When AgC2Cu2LiY4 [I4/mmm] is calculated with r2SCAN meta-GGA, the volume is 19.0 Å³ per atom.
When trimagnesium dinitride [P63/mmc] (under biaxial strain of +3% in the (0001) plane) is calculated with SCAN+rVV10, the volume is 12.9 Å³ per atom.
We ran optB88-vdW on Al4As3Ga2N3 [Pmm2] and found that its volume is 16.1 Å³ per atom.
We ran PET-OMat-S (machine-learned potential) on TiNiP [P-6m2] and found that its volume is 13.2 Å³ per atom.
When Ag2Ta [Cmcm] is calculated with r2SCAN meta-GGA, the volume is 17.2 Å³ per atom.
When B4Mo3 [Immm] is calculated with PET-OMat-S (machine-learned potential), the volume is 9.7 Å³ per atom.
We ran r2SCAN meta-GGA on Zn4SeS2Te [I-4] (+2% biaxial strain in the (100) plane) and found that its volume is 22.7 Å³ per atom.
When MnP-type tungsten monophosphide (under biaxial strain of -1% in the (010) plane) is calculated with DFT (PBEsol), the volume is 14.1 Å³ per atom. Experiment gives unstrained WP (Pnma) a volume of 14.39 Å³/atom (diffraction).